{"formula": "Ag₄Zn₃", "sg": "#139", "xc": "PET-MAD-S 1.6 (machine-learned potential)", "remark": "without LO-TO splitting", "highest-frequency Γ mode without LO–TO splitting [cm⁻¹]": 163}
{"formula": "Sc₂SnN", "sg": "#194", "xc": "DFT (PBEsol)", "remark": "without LO-TO splitting", "highest-frequency Γ mode without LO–TO splitting [cm⁻¹]": 488}
{"formula": "barium molybdate", "sg": "#11", "xc": "DFT (PBEsol)", "remark": "without LO-TO splitting", "highest-frequency Γ mode without LO–TO splitting [cm⁻¹]": 905, "experiment": "BaMoO4 (I41/a): highest zone-centre phonon 892 cm⁻¹ (spontaneous Raman)"}
{"formula": "Sb₂SeTe₂", "sg": "#12", "xc": "PET-OMAD-S+D3(BJ) (machine-learned potential)", "remark": "without LO-TO splitting", "highest-frequency Γ mode without LO–TO splitting [cm⁻¹]": 177, "experiment": "Sb2SeTe2 (rhombohedral tetradymite-type, R-3m): highest zone-centre phonon 168 cm⁻¹ (300 K, polarised micro-Raman)"}
{"formula": "Nb₂VWC₃", "sg": "#160", "xc": "DFT (PBEsol)", "remark": "without LO-TO splitting", "highest-frequency Γ mode without LO–TO splitting [cm⁻¹]": 694}
{"formula": "SrCa4Au2", "sg": "P21/m", "xc": "MACE-MPA-0 (machine-learned potential)", "remark": "without LO-TO splitting", "highest-frequency Γ mode without LO–TO splitting [cm⁻¹]": 210}
{"formula": "SrRh₂Al₂", "sg": "#129", "xc": "DFT (PBEsol)", "remark": "without LO-TO splitting", "highest-frequency Γ mode without LO–TO splitting [cm⁻¹]": 338}
{"formula": "Mn₂FeCo", "sg": "#119", "xc": "MEAM (force field)", "remark": "without LO-TO splitting", "highest-frequency Γ mode without LO–TO splitting [cm⁻¹]": 242}